{"compound": "monoclinic MnPdSb6", "space_group": "No. 12", "method": "DFT-r2SCAN", "mean atomic volume [Å^3/atom]": 26.9}
{"compound": "monoclinic BaGaN", "space_group": "No. 12", "method": "DFT-HSE06", "mean atomic volume [Å^3/atom]": 23.8}
{"compound": "tetragonal TbZrSb", "space_group": "No. 139", "method": "r2SCAN+rVV10", "mean atomic volume [Å^3/atom]": 25.1}
{"compound": "cubic VMn", "space_group": "No. 221", "measured": "volume 12.19 Å³/atom (diffraction)", "method": "DFT-r2SCAN", "mean atomic volume [Å^3/atom]": 13.2}